With sX-LDA, we obtain for InBiF₆ (R-3) (remark: doubtful: it relaxed to a cell whose proportions differ from the given one's by over 8%) a calculated band gap of 5.50 eV.
Calculations on MgTl₂H₄ (I4/mmm) with DFT-PBEsol (remark: doubtful: the cell is unstable against strain in DFT) yield an elastic constant C11 of 49.49 GPa, an elastic constant C12 of 18.30 GPa, an elastic constant C13 of 12.85 GPa, an elastic constant C33 of 50.92 GPa and an elastic constant C44 of -18.91 GPa.
Calculations on antiferrodistortive TiSrO₃ (under biaxial strain of +1.5% in the (110) plane) with hybrid DFT (HSE06) yield a calculated smallest direct gap of 3.278 eV, an energy relative to the unstrained cell of 5.713 meV/atom and a mean in-plane stress, positive in tension of 5.489 GPa. Measurements on unstrained TiSrO3 (perovskite, I4/mcm) find a band gap of 3.26 eV (single crystal, 3 K, optical absorption).
With DFT-PBEsol, we obtain for Ru₃Nb₂ (I4/mmm) an energy of formation of -0.10 eV/atom.
Calculations on Ni₃PtFe₂V₂ (I4mm) (cell parameters taken from Mn₂Fe₂PtNi₃) with PET-OMat-S (machine-learned potential) yield a bulk modulus of 187 GPa.
With TASK, we obtain for ordered Cs₂KSb₀.₅P₀.₅ (P-6m2) (under uniaxial strain of +2% in the [0001] direction) a calculated smallest direct gap of 2.130 eV.
With DFT (r2SCAN), we obtain for PbRhTiLi (F-43m) (cell parameters taken from LiZrRhPb) a shear modulus (Hill average) of 30.62 GPa, a Young's modulus (Hill average) of 82.10 GPa, an elastic constant C11 of 117.3 GPa, an elastic constant C12 of 70.03 GPa and an elastic constant C44 of 36.40 GPa.
Calculations on rock-salt GaAs with DFT-PBEsol yield a density of states within about 0.2 eV of the Fermi level of 0.536 states/eV per atom and a mean Fermi velocity of 9.535 10⁵ m/s.
Calculations on ordered TaSi₀.₅Ge₀.₅ (Pmmm) with DFT (r2SCAN) yield a density of 11.88 g/cm³, a mean distance to the nearest neighbour of 2.607 Å, a lattice constant a of 3.570 Å, a lattice constant b of 3.799 Å, a lattice constant c of 4.769 Å and a mean distance from the Ta site to its 12 nearest neighbours of 2.878 Å.
With DFT-PBEsol, we obtain for Ga₂LaAg₃O₆ (C2/m) (under uniaxial strain of -1% in the [100] direction) a volume of 13.7 Å³/atom.
Calculations on Co₆FeMn (Pmmm) with BEEF-vdW yield a net moment of 1.47 μB/atom.
Calculations on ordered Na₂Li₂Hf₀.₅Zr₀.₅O₄ (P-1) with DFT (r2SCAN) yield a density of 4.013 g/cm³, a mean distance to the nearest neighbour of 2.041 Å, a lattice constant a of 5.686 Å, a lattice constant b of 6.367 Å, a lattice constant c of 6.412 Å and a mean distance from the Zr site to its 6 nearest neighbours of 2.125 Å.
With GFN1-xTB (tight binding), we obtain for TiO (P-62m) (under biaxial strain of +1.5% in the (0001) plane) a volume of 10.3 Å³/atom. As measured, unstrained TiO (Fm-3m) has a volume of 9.89 Å³/atom (diffraction).
Calculations on ZnAg₂Ba₂O₂Se₂ (I4/mmm) with SevenNet-0+D3(BJ) (machine-learned potential) yield a lowest optical phonon at the zone centre (negative if imaginary) of 44.18 cm⁻¹.
Calculations on rhombohedral GaLaO₃ ([0001], [1-100] shear strain component = +3.6%) with hybrid DFT (HSE06) yield a calculated smallest direct gap of 5.572 eV, an energy relative to the unstrained cell of 3.917 meV/atom and a shear stress of 2.983 GPa. In the lab, unstrained GaLaO3 (orthorhombic perovskite, Pnma) shows a band gap of 4.4 eV.
With DFT (r2SCAN), we obtain for InZnRbCl₆ (P312) a volume of 29.6 Å³/atom.